First-principles data

Compound	Space group	Theory	Relative change in magnetic moment per unit volumetric strain, (dM/M)/(dV/V)	Bulk modulus [GPa]	lab value
LaMnCoGe2	I-4m2	DFT (r2SCAN)	0.89	91.0	-
Ca5Si2P	I4/mcm	DFT (r2SCAN)	-0.17	44.9	-
Co5Ir	P-62m	DFT (r2SCAN)	0.49	249	-
La2CoNi3	R-3m	DFT (r2SCAN)	4.42	90.6	-
TiCoGe2	Pbam	DFT (r2SCAN)	23.0	152	-
Mn24Co5	P1	DFT (r2SCAN)	0.89	83.1	-
Hf4FeNi	I422	DFT (r2SCAN)	5.86	126	-
EuZn2Ge2	P4/nmm	DFT (r2SCAN)	0.02	70.2	-
cubic Laves phase SrIr2	-	DFT (r2SCAN)	2.99	160	bulk modulus = 148.7 GPa (cubic Laves phase C15 (MgCu2 type))
FeIr4Zn2Sn	P4/mmm	DFT (r2SCAN)	0.36	235	-
Mn3TiSe6	R3	DFT (r2SCAN)	0.40	69.3	-
MgFeIr4Ga2	P4/mmm	DFT (r2SCAN)	0.29	230	-
Sc3ZrSn2	P-4m2	DFT (r2SCAN)	1.14	76.6	-
V3InC	Cmcm	DFT (r2SCAN)	3.20	140	-
CrRh2O6	P42/mnm	DFT (r2SCAN)	1.93	250	-
Cr3NiRh12	P4/mmm	DFT (r2SCAN)	1.46	240	-
Ba7In2SbN2	Cmmm	r2SCAN+rVV10	0.29	33.7	-
La2MnIr4As3	P-4m2	DFT (r2SCAN)	0.77	161	-
Fe2Zn	P-3m1	DFT (r2SCAN)	0.76	147	-
Ti6Pd5Al	Immm	DFT (r2SCAN)	1.00	153	-
Y4BiP2	Cmcm	r2SCAN+rVV10	-4.68	74.8	-
Y6RuIn2	Pmm2	DFT (r2SCAN)	-0.63	57.2	-
FeCoRuAl	F-43m	DFT (r2SCAN)	0.63	205	-
LaFe2GeC	Cmcm	DFT (r2SCAN)	1.06	107	-